DFT results

Crystal, Symmetry, System, Theory, Remark, low-frequency dielectric constant, experiment
BaZrS3, R-3c, -, r²SCAN+D3(BJ)-ATM, doubtful, 82.2, "BaZrS3 (distorted perovskite (GdFeO3 type), Pnma): static permittivity 80 (single crystal, impedance spectroscopy)"
scheelite-type scandium vanadate, I4_1/a, -2% (110) biaxial strain, r2SCAN, -, 22.8, -
monoclinic gallium(III) sulfide, Cc, +1.2% (001) biaxial strain, r2SCAN, -, 9.3, "unstrained Ga2S3 (γ, F-43m): static permittivity 7.5 (298 K, infrared reflectivity)"
Li2BaTiO4, I-42m, [001] axis strained uniaxially by +1.5%, r2SCAN, -, 11.2, -
MgCaO2, R-3m, -0.8% (0001) biaxial strain, r²SCAN+D3(BJ), -, 11.9, -
Li4AgCl5, R-3m, -, r²SCAN+D3(BJ)-ATM, -, 11.8, -
LuAsS2, Cm, -, PBEsol, doubtful, 14.9, -
Ca2AlTaO6, R-3, -, PBEsol, -, 45.6, "Ca(Al0.5Ta0.5)O3 (alloy, perovskite, P21/c): static permittivity 20 (ceramic, microwave frequency)"